A free-standing 2D crystal of ordered SnS₀.₅Se₁.₅ in P3̄m1 (2-layer) was studied in PBE+D3(BJ), where its mean nearest-neighbour distance equals 2.671 Å, its thickness t measured between outermost atomic centres equals 9.191 Å and its average interlayer spacing equals 5.976 Å.
A free-standing 2D crystal of arsenic nitride in Cmc2₁ (layer count 1) was studied in DFT (LDA), where its cleavage energy Ecl equals 0.33 J/m2.
The (110) surface of PtInGa in F-43m (4.4 Å film) was studied in DFT-PBE, where its vacuum work function equals 4.06 eV.
Within DFT-PBE, neutral Bᵢ in ordered NbS₀.₅Se₁.₅ in P3m1 (simulation box of 24 atoms) (remark: doubtful) is found to have an electronic DOS in a window of about ±0.4 eV centered on the Fermi energy of 0.469 states/eV per atom.
Within revPBE+D3(BJ), the hexagonal diamond tin(0001) surface (H-capped slab of thickness 7.6 Å) is found to have an ionization potential (IP) of 4.41 eV.
Within DFT-r2SCAN, Sr2RuSnO6 in I4/m (remark: not the ground state; doubtful: it includes the strain energy of another functional's geometry) is found to have an E_f of -2.22 eV per atom.
Within DFT-PBEsol, the (11-20) surface of Si3CGe2 in P3m1 (7.3 Å film) is found to have an electronic DOS in a window of about ±0.2 eV centered on the Fermi energy of 0.230 states/eV per atom.
Within DFT (LDA), Sb substituting for S in Mg3SSe2 in P3m1 (1 in 4) is found to have a net spin magnetisation per cell of 1 μB and a largest single-site spin moment (m_max) of 0.702 μB.
A free-standing 2D crystal of Zr₂Sn₂SeS₇ was studied in DFT-PBEsol, where its ionization potential (IP) equals 6.46 eV.
Within HSE06@PBE, rock-salt CaO in Fm-3m is found to have a calculated direct gap Eg,dir of 5.993 eV. Experimentally, it has a smallest direct gap of 7.08 eV (assigned to Γ though others put the least direct gap at X, at an unstated temperature).
Within PBE0@PBE, the (010) surface of Na2CdSnSe4 in C2/m (9.9 Å film) is found to have an ionization potential (IP) of 5.84 eV.
the Hf₂TaC₃(0 0 1) surface in I4/mmm (film thickness 13.7 Å) was studied in DFT-PBE, where its electronic DOS in a window of about ±0.2 eV centered on the Fermi energy equals 0.183 states/eV per atom.